Computed values

With hybrid DFT (HSE06), we obtain for Ra$_2$BeF$_6$ (radium beryllium fluoride) in Fm$\bar{3}$m, cubic a calculated band-gap energy of 9.22 eV. With hybrid DFT (HSE06), we obtain for As$_2$K$_2$O$_6$Sn in R$\bar{3}$m, rhombohedral a calculated band-gap energy of 3.87 eV. Calculations on CaHgBr$_4$ (calcium mercury bromide) in C2/m, monoclinic with hybrid DFT (HSE06) yield a calculated band-gap energy of 2.85 eV. With hybrid DFT (HSE06), we obtain for KHg$_2$ScO$_4$ (potassium mercury scandium oxide) in C2/m, monoclinic a calculated band-gap energy of 3.20 eV. With GW (G0W0 from r2SCAN), we obtain for bismoclite (BiClO) (start: r²SCAN) a calculated band-gap energy of 4.03 eV. In experiments on BiClO (P4/nmm), the band gap is 3.2 eV (approximate value). With DFT (r2SCAN), we obtain for OsTe2 in Pnnm a calculated band-gap energy of 0.75 eV. Calculations on CaGeSe2 in Pm with hybrid DFT (HSE06) yield a calculated band-gap energy of 1.14 eV. With DFT (r2SCAN), we obtain for La$_2$HgO$_4$ (lanthanum mercury oxide) in P$\bar{3}$m1, trigonal a calculated band-gap energy of 2.76 eV. With r2SCAN+rVV10, we obtain for NaSbTe$_2$ in R$\bar{3}$m, rhombohedral a calculated band-gap energy of 0.96 eV. In the lab, NaSbTe2 (alloy, Fm-3m) shows a band gap of 0.47 eV. With hybrid DFT (HSE06), we obtain for SnGeF4 in P21 a calculated band-gap energy of 4.74 eV. Calculations on NaOH·H$_2$O in Pna2$_1$, orthorhombic with hybrid DFT (HSE06) yield a calculated band-gap energy of 5.92 eV. Calculations on Pb$_2$BeO$_3$ (lead beryllium oxide) in R32, rhombohedral with DFT (r2SCAN) yield a calculated band-gap energy of 3.01 eV.